Computed values

formula & symmetry & case & experimental value & method & remark & result \\
\hline
Ca$_2$Au$_6$Sb & - & film, in (10$\bar{1}$0) orientation,, about 11 Å thick (on the ordered crystal's own axes), with Ag for the outermost Au & - & HSE12s & - & calculated bandgap 0.00 eV \\
Ta2RuNiSi2 & R3m & (11-20) surface, 8.1 Å film & - & DFT (PBEsol) & - & ionization potential 4.21 eV \\
Cd$_3$Zn$_2$HgO$_6$ & C2/m, #12 & - & - & HSE06 hybrid DFT & - & calculated bandgap 0.45 eV \\
In$_4$Ga$_4$SeTe$_7$ & Pm, #6 & Ge substitutional on Ga (site 2 of 4), 1 in 8 & - & DFT-LDA & doubtful: the moment doesn't fit the electron count, so bands are partly filled on this k-mesh & total magnetization of the cell 0.618 Bohr magnetons; highest spin magnetic moment among all atomic sites 0.103 Bohr magnetons \\
rutile tin(IV) oxide & - & Ta substitutional on Sn, 1 in 8 & undoped SnO2 (P42/mnm): band gap 3.6 eV (300 K, optical) & HSE06 hybrid DFT & - & calculated widest DOS gap near the Fermi level E$_F$ 3.032 eV; calculated E$_{LUMO}$ − E$_{HOMO}$ 0.000 eV \\
Sc4Ni4Ga3Si & P2/m & - & - & MS-B86bl & doubtful: it includes the strain energy of another functional's geometry & ΔE$_f$ -0.66 eV/atom \\
alpha-diarsenic tritelluride & - & Na substitutional on As (3-fold site), 1 in 12 & - & HSE06+D3(BJ) & - & calculated E$_{LUMO}$ − E$_{HOMO}$ 0.000 eV \\
Ti4SiC2Sb & P-6m2 & neutral Si-on-C antisite, 32-atom cell, from the pure elements & - & DFT (PBEsol) & - & E$_f$ 3.06 eV \\
K$_2$YBiS$_4$ & P2/m, #10 & - & - & r2SCAN meta-GGA & - & unit-cell edge length a 7.112 Å; unit cell dimension b 4.081 Å; cell length c 7.694 Å \\
InGa$_4$AsSb$_4$ & Cm, #8 & neutral As on the Ga site (site 4 of 4), 30-atom cell, from the pure elements & - & HSE06 hybrid DFT & doubtful: it includes the strain energy of another functional's geometry & E$_f$ 1.74 eV \\
Sc$_5$RhAu$_4$ & P4/mmm, #123 & - & - & r2SCAN meta-GGA & - & volume per atom 18.8 A^3/atom \\
La$_2$InGe & Amm2, #38 & - & - & MACE-MPA-0 (machine-learned potential) & - & ΔE$_f$ -0.67 eV/atom \\